Ga2STe2 (#44) (at 2 GPa) was studied in PET-MAD-S 1.6 (machine-learned potential), where its volume equals 27.1 Å³ per atom.
Within r²SCAN+SOC, Ti3Cu2 (#139) is found to have a volume of 14.7 Å³ per atom.
Within optB88-vdW, Zr2PdBi3 (#115) is found to have a volume of 24.6 Å³ per atom.
Within r²SCAN, TaNbAsP (#25) is found to have a volume of 16.7 Å³ per atom.
WPt3 (I4/mmm) (at 5 GPa) was studied in WC, where its volume equals 14.9 Å³ per atom.
Cu3AuSn4Sb4 (P-43m) was studied in AM05, where its volume equals 23.3 Å³ per atom.
AsP3 (R3) was studied in DFT-LDA, where its volume equals 18.8 Å³ per atom.
Within SevenNet-l3i5 (machine-learned potential), PdPtAgGa (I4/mmm) is found to have a volume of 15.9 Å³ per atom.
TaNbAs2 (#7) was studied in B3LYP, where its volume equals 17.9 Å³ per atom.
RhIn2 (#140) was studied in optB88-vdW, where its volume equals 20.8 Å³ per atom.
Ca2Y6Ga3Si (I4mm) was studied in GGA-PBEsol, where its volume equals 26.3 Å³ per atom.
Zr5NbN6 (#187) was studied in r²SCAN+SOC, where its volume equals 11.8 Å³ per atom.
YNi2In4 (I4/mmm) was studied in SCAN+rVV10, where its volume equals 19.0 Å³ per atom.
In the lab, GeO2 (P42/mnm) shows a volume of 9.21 Å³/atom (diffraction). rutile GeO2 (#136) was studied in rigid-ion Morse (force field), where its volume equals 9.4 Å³ per atom.
Pb4SSe2Te (#123) (-1% biaxial strain in the (001) plane) was studied in PET-MAD-S 1.6 (machine-learned potential), where its volume equals 29.8 Å³ per atom.
Within PET-OMat-S (machine-learned potential), Y6Al2CrN3 (#12) (remark: not the ground state) is found to have a volume of 20.0 Å³ per atom.